Computed values

Within r²SCAN, Au4SnSb [R3] (at 8 GPa) is found to have a computed band gap of 0.0 eV.
Within GGA-PBEsol, HfZr2SiO8 [Pmmm] (at 7.5 GPa) is found to have a computed band gap of 1.7 eV.
As measured, unstrained LiNbO3 (ferroelectric, R3c) has an optical gap of 3.78 eV (direct, optical absorption). paraelectric LN (+3% strain along the [11̄00] axis, no transverse cell relaxation) was studied in GGA-PBEsol, where its computed band gap equals 2.4 eV.
Within r²SCAN, HfZr3O8 [I-42m] is found to have a computed band gap of 4.7 eV.
ZrTiS4 [P-3m1] (-1.2% biaxial strain in the (0001) plane) was studied in PBE+D3(BJ), where its computed band gap equals 0.0 eV.
Within DFT-LDA, Zr₂CN [C2/m] (uniaxial strain ε = -1.6% along [010]) is found to have a computed band gap of 0.0 eV.
Ge₂As₂Te₅ [P3̄m1] ((0001) in-plane biaxial strain of +2.4%, no out-of-plane cell relaxation) was studied in rev-vdW-DF2, where its computed band gap equals 0.2 eV.
Measurements on SnO2 (rutile, P42/mnm) find a band gap of 3.8 eV (powder, UV-vis-NIR diffuse reflectance). Within GGA-PBE, stannic oxide [C2/c] is found to have a computed band gap of 1.1 eV.
TiAl₂PbO₆ [R32] (at 6 GPa) was studied in HSE, where its computed band gap equals 1.5 eV.
ordered Sn₀.₂₅Si₀.₂₅Ge₀.₅ [P3m1] was studied in DFT-LDA, where its computed band gap equals 0.0 eV.
FeMgCaH₆ [F4̄3m] was studied in GW (G₀W₀@PBE), where its computed band gap equals 2.7 eV.
NiPtCoMn [Pmmm] was studied in GGA-PBEsol, where its computed band gap equals 0.0 eV.
Within DFT-LDA, BiSbTe3 [P3m1] (at 0.5 GPa) (remark: doubtful: the gap is so narrow that the bands may be crossed or inverted) is found to have a computed band gap of 0.1 eV.
Cu2ScGaO4 [Imm2] was studied in HSE, where its computed band gap equals 2.8 eV.
3R-molybdenum disulphide was studied in GW (G₀W₀@PBE), where its computed band gap equals 1.1 eV.
Experimentally, ZnV2O6 (C2) has an optical gap of 2.09 eV (from a Tauc plot for an indirect gap, at an unstated temperature, by diffuse reflectance, on a powder). Within GGA-PBE, ZnV2O6 [C2] (+1.5% uniaxial strain along [001]) is found to have a computed band gap of 2.5 eV.